Calculated properties

We ran r2SCAN+rVV10 on RbAg₂TaTe₄ (I4̄2m) and found that its volume is 34.3 Å³ per atom.
When LaLu₃Cr₆O₂₄ (C2) is calculated with DFT-r2SCAN, the volume is 14.0 Å³ per atom.
When InPO4 (Cmcm) is measured, the volume is 11.75 Å³/atom (diffraction). We ran r2SCAN+rVV10 on CrVO4-type indium(III) phosphate (Cmcm) and found that its volume is 12.0 Å³ per atom.
We ran r2SCAN+rVV10 on Mo₃Se₂S₂₀ (P1) and found that its volume is 25.0 Å³ per atom.
We ran DFT-r2SCAN on LiMgSn₂Ta₃WO₁₆ (P4̄2₁m) and found that its volume is 11.5 Å³ per atom.
When In₂SiF₆ (Fm3̄m) is calculated with DFT-r2SCAN, the volume is 16.7 Å³ per atom.
In experiments on Te4O9 (R-3), the volume is 13.97 Å³/atom (diffraction). We ran r2SCAN+rVV10 on Te₄O₉ (R3̄) and found that its volume is 14.0 Å³ per atom.
When CsPt₅SbTe₂ (Cmmm) is calculated with DFT-r2SCAN, the volume is 24.1 Å³ per atom.
We ran r2SCAN+rVV10 on Zn₂GaSbN₄ (Pna2₁) and found that its volume is 12.3 Å³ per atom.
In the lab, CuP2O6 (C2/c) shows a volume of 11.86 Å³/atom (diffraction). When CuP₂O₆ (copper(II) metaphosphate) (P2/c) is calculated with DFT-HSE06, the volume is 12.8 Å³ per atom.
We ran DFT-HSE06 on LiLa2TaO6 (P21/c) and found that its volume is 13.0 Å³ per atom.
We ran DFT-r2SCAN on SrSi₄O₉ (C2) and found that its volume is 14.2 Å³ per atom.
Experimentally, VO2 (P21/c) has a volume of 9.79 Å³/atom (diffraction). When vanadium(IV) oxide(M1) is calculated with r2SCAN+U, the volume is 9.8 Å³ per atom.
We ran r2SCAN+rVV10 on LiMoIn26P26 (F-43m) and found that its volume is 25.6 Å³ per atom.
When Zn₄Be₁₂PoSe₁₅ (R3m) is calculated with r2SCANh, the volume is 18.9 Å³ per atom.
In the lab, MnSb2O6 (P321) shows a volume of 11.75 Å³/atom (diffraction). We ran DFT-HSE06 on trirutile manganese(II) antimonate and found that its volume is 11.6 Å³ per atom.
We ran DFT-PBEsol on Mg₈OsAu₈Sn₁₀ (I4̄m2) and found that its volume is 22.2 Å³ per atom.
When TaSiSe (P4/nmm) is calculated with r2SCAN+rVV10, the volume is 18.4 Å³ per atom.
When Dy4O5S (P2/m) is calculated with DFT-r2SCAN, the volume is 15.7 Å³ per atom.
We ran r2SCAN+U on Mn7O8 (Fm-3m) and found that its volume is 11.3 Å³ per atom.
We ran r2SCAN+rVV10 on Mg₂InSbO₆ (R3) and found that its volume is 11.2 Å³ per atom.
When CsBa₆Zr₇O₂₁ (P2/m) is calculated with DFT-r2SCAN, the volume is 15.0 Å³ per atom.
We ran r2SCAN+U on Cs2Ni2C6O15 (R-3c) and found that its volume is 14.4 Å³ per atom.
When ZrTaC2 (Fd-3m) is calculated with DFT-r2SCAN, the volume is 12.0 Å³ per atom.